HgSb4S8 (C2/c, monoclinic) by r2SCAN+D3 => unit-cell edge length a 21.688 Å, unit cell dimension b 3.928 Å, c 30.292 Å, β 104.12 deg
δ-AuSn (P63/mmc) by r²SCAN => unit-cell edge length a 4.356 Å, c 5.610 Å; vs measured: a = 4.32, c = 5.52 Å (NiAs type)
wurtzite-stannite CdLi2GeS4 by vdW-DF-cx => unit-cell edge length a 7.742 Å, unit cell dimension b 6.845 Å, c 6.394 Å; vs measured: a = 7.737, b = 6.85, c = 6.369 Å (296 K, diffraction, on the paper's own axes)
cubic Laves phase Ir2Lu by GGA-PBE => unit-cell edge length a 7.514 Å; vs measured: a = 7.46 Å (diffraction)
Hf3Ge2 (P4/mbm, tetragonal) by BEEF-vdW => unit-cell edge length a 7.165 Å, c 3.703 Å; vs measured: a = 7.06, c = 3.72 Å (U3Si2 type)
CdI2-type VCl2 by GGA-PBE => unit-cell edge length a 3.533 Å, c 6.863 Å; vs measured: a = 3.601, c = 5.835 Å (CdI2 type)
kyawthuite (BiSbO4) (C2/c) by GGA-PBEsol => unit-cell edge length a 11.998 Å, unit cell dimension b 4.934 Å, c 5.501 Å, β 105.59 deg; vs measured: b = 4.889 Å (powder XRD, on the paper's own axes)
vysotskite (PdS) (P4_2/m, tetragonal) by GGA-PBE => unit-cell edge length a 6.514 Å, c 6.670 Å; vs measured: a = 6.429, c = 6.608 Å (diffraction)